When CdSnO2 (P4mm) is calculated with vdW-DF-cx (remark: doubtful: it relaxed to a cell whose proportions differ from the given one's by over 8%), the atomic volume is 16.4 Å³/atom.
When IrPtCu2Al8 (C222) is calculated with MACE-MPA-0 (machine-learned potential), the atomic volume is 15.5 Å³/atom.
When hexagonal MoLu2N2O2 (P-6m2) (at 2.5 GPa) is calculated with GGA-PBE, the atomic volume is 13.1 Å³/atom.
When trigonal Hf3S4Se2 (P3m1) is calculated with optB86b-vdW, the atomic volume is 23.0 Å³/atom.
Experimentally, Ta5B6 (Cmmm) has a volume of 10.61 Å³/atom (diffraction). We ran r²SCAN on orthorhombic Ta5B6 (Cmmm) and found that its atomic volume is 10.6 Å³/atom.
When Ta3Mo2CrN6 (P3m1) is calculated with MACE-MPA-0 (machine-learned potential), the atomic volume is 10.3 Å³/atom.
When hexagonal WSe3 (P6/mmm) is calculated with DFT-LDA, the atomic volume is 31.8 Å³/atom.
We ran SevenNet-0 (machine-learned potential) on orthorhombic Ti3Sr2BaO9 (Cmmm) and found that its atomic volume is 12.6 Å³/atom.
We ran PET-OMat-S (machine-learned potential) on trigonal ordered In0.5Al0.5N (P3m1) and found that its atomic volume is 13.3 Å³/atom.
When tetragonal NbHfGe2O8 (I-4m2) is calculated with DFT-LDA, the atomic volume is 11.4 Å³/atom.
We ran GGA-PBEsol on rhombohedral CaCNSb (R3m) and found that its atomic volume is 22.6 Å³/atom.
When SiSn (P63mc) is calculated with GGA-PBEsol, the atomic volume is 26.9 Å³/atom.
Experimentally, unstrained ZnSiO3 (C2/c) has a volume of 11.05 Å³/atom (diffraction). We ran MACE-MPA-0 (machine-learned potential) on monoclinic ZnSiO3 (Cm) (+1% uniaxial strain along [001]) and found that its atomic volume is 10.5 Å³/atom.
We ran r²SCAN on orthorhombic ordered Hf0.75Ti0.25N (Imm2) and found that its atomic volume is 11.1 Å³/atom.
When cubic RuNbLaKO6 (F-43m) (+3% uniaxial strain along [111]) is calculated with GGA-PBEsol, the atomic volume is 12.4 Å³/atom.
We ran GGA-PBE on orthorhombic Co2Mg4Ca5 (Pbam) and found that its atomic volume is 26.6 Å³/atom.
When monoclinic ordered GeS0.125Se0.875 (Pm) (+1.2% biaxial strain in the (001) plane) is calculated with DFT-LDA, the atomic volume is 21.5 Å³/atom.
When AuGaBr4 (C2/m) is calculated with PBE+D3(BJ), the atomic volume is 28.7 Å³/atom.
We ran GGA-PBEsol on L11 PtCu and found that its atomic volume is 13.4 Å³/atom.
When TiWO5 (Amm2) (+2.4% biaxial strain in the (001) plane) is calculated with GGA-PBEsol, the atomic volume is 13.4 Å³/atom.
When cubic BiTlCs2Br6 (Fm-3m) (-2.4% biaxial strain in the (001) plane) is calculated with PET-OMAD-S+D3(BJ) (machine-learned potential), the atomic volume is 37.3 Å³/atom.
We ran SevenNet-l3i5 (machine-learned potential) on orthorhombic MgGeO2 (Cmc21) and found that its atomic volume is 12.4 Å³/atom.
We ran DFT-LDA on rhombohedral Hg4PbSeTe4 (R3m) and found that its atomic volume is 34.5 Å³/atom.
When orthorhombic W2MoS9 (Cmmm) is calculated with GGA-PBEsol, the atomic volume is 27.3 Å³/atom.